First-principles data

DFT-r2SCAN gives orthorhombic Hf1 Li2 Na2 Te4 in C222, orthorhombic (remark: doubtful) a reciprocal of the direction-averaged inverse hole effective mass of 2.702 m0. HISS+SOC predicts that NiCuTe in F-43m (-2% biaxial strain in the (001) plane) (remark: without LO-TO splitting) has a maximum zone-center phonon frequency (no LO-TO splitting) of 232 1/cm. In the lab, Li3PO4 (Pnma) shows a volume of 9.83 Å³/atom (diffraction). DFT (LDA) gives tetragonal Li3PO4 (lithium phosphate) in I-42m, tetragonal an average volume per atom of 9.1 Å3/atom. optB86b-vdW gives hexagonal Pt1 Sn2 Ti6 in P-62m, hexagonal an average volume per atom of 17.9 Å3/atom. EAM (force field) gives tetragonal Ti2 W1 in I4/mmm, tetragonal (+1.5% biaxial strain in the (001) plane) (remark: without LO-TO splitting) a maximum zone-center phonon frequency (no LO-TO splitting) of 276 1/cm. DFT-HSE06 gives tetragonal Ca1 Cl2 Cs2 I2 in I4/mmm, tetragonal (-1.5% uniaxial strain along [100]) a calculated band gap of 5.42 eV. MS0 predicts that cubic Al1 Br6 Cs2 Na1 in Fm-3m, cubic has an electron effective mass of 0.38 m0. DFT-PBEsol predicts that orthorhombic Cu1 Sn4 in Ccce, orthorhombic (-1% uniaxial strain along [010]) has a lowest optical phonon frequency at Γ (imaginary shown as negative) of 34.70 1/cm. HISS predicts that cubic ordered Y3Sn0.5Si0.5C in Fm-3m, cubic has an average volume per atom of 22.6 Å3/atom. DFT-HSE06 predicts that orthorhombic Cu1 Ni1 P2 Sr2 in Amm2, orthorhombic has a calculated band gap of 0.00 eV. PET-OMat-S (machine-learned potential) gives rhombohedral Pb1 Sn4 Te5 in R-3m, rhombohedral an elastic constant C44 of 35.70 GPa, a Poisson's ratio νH in the Hill approximation of 0.281, an aggregate compressional wave velocity VP of 3.187 km s⁻¹, an aggregate shear-wave velocity VS of 1.760 km s⁻¹ and a ΘD (elastic) of 181.4 K. In experiments on Al2 Ga1 N3 (alloy, P63mc), the refractive index is 2.176 (film, in the basal plane, prism coupling at 632.8 nm). G0W0+BSE predicts that orthorhombic Al2 Ga1 N3 in Immm, orthorhombic (+1.5% biaxial strain in the (010) plane) has a n_BSE(589 nm) of 2.398. As measured, Li1 Mg1 P1 (cubic MgAgAs type (C1b, half-Heusler), F-43m) has a band gap of 2.3 eV (powder, 300 K, UV-Vis diffuse reflectance). DFT-r2SCAN predicts that hexagonal Li1 Mg1 P1 in P63mc, hexagonal has a calculated band gap of 2.19 eV. DFT-r2SCAN gives HfZr2Co3Zn3In3 in Imm2 (remark: without LO-TO splitting) a maximum zone-center phonon frequency (no LO-TO splitting) of 232 1/cm. As measured, TiZrO4 (orthorhombic, Pbcn) has a density of 5.15 g/cm³ (theoretical density from unit cell). DFT-r2SCAN gives TiZrO4 in Pmc21 a crystallographic density Dx of 3.021 g/cm3, an average distance from each atom to its closest neighbor of 1.901 Å, a cell length a of 3.871 Å, a unit cell dimension b of 9.396 Å, a length of lattice vector c of 6.140 Å and an average distance from the Zr site to its 5 nearest neighbors of 2.031 Å. DFT-HSE06 predicts that rhombohedral F6 Ga1 Nb1 in R-3, rhombohedral has a calculated direct gap Eg,dir of 4.365 eV. PET-MAD-S 1.6+D3(BJ) (machine-learned potential) gives trigonal Al1 As3 Ga1 In1 in P3m1, trigonal (+1.5% uniaxial strain along [0001]) an average volume per atom of 24.5 Å3/atom. optB88-vdW predicts that orthorhombic C2 Cu1 La1 in Cmcm, orthorhombic has a calculated band gap of 0.00 eV. PET-OMAD-S+D3(BJ) (machine-learned potential) gives rhombohedral ZnSiN2 (zinc silicon nitride) in R3m, rhombohedral (remark: without LO-TO splitting) a maximum zone-center phonon frequency (no LO-TO splitting) of 1023 1/cm. DFT-r2SCAN gives tetragonal H1 K1 Rb2 Te1 in P4/mmm, tetragonal (+2% uniaxial strain along [100]) (remark: without LO-TO splitting) a maximum zone-center phonon frequency (no LO-TO splitting) of 708 1/cm. Stillinger-Weber (force field) gives tetragonal ordered CdS0.5Se0.5 in P-4m2, tetragonal (+4.5% biaxial strain in the (110) plane) an E_strain of 31.85 meV atom⁻¹ and an avg. in-plane stress (+ = tension) of 4.087 GPa. DFT-PBEsol gives Ti2AgNiAl2 in P-6m2 a formation enthalpy of -0.33 eV/atom. PET-OMAD-S (machine-learned potential) predicts that monoclinic Ge3 S2 Se1 Y6 in C2/m, monoclinic has a formation enthalpy of -1.53 eV/atom. vdW-DF-cx gives tetragonal Mo2 O8 Pb1 Sr1 in I-4, tetragonal (remark: doubtful: it includes the strain energy of another functional's geometry) a formation enthalpy of -2.38 eV/atom.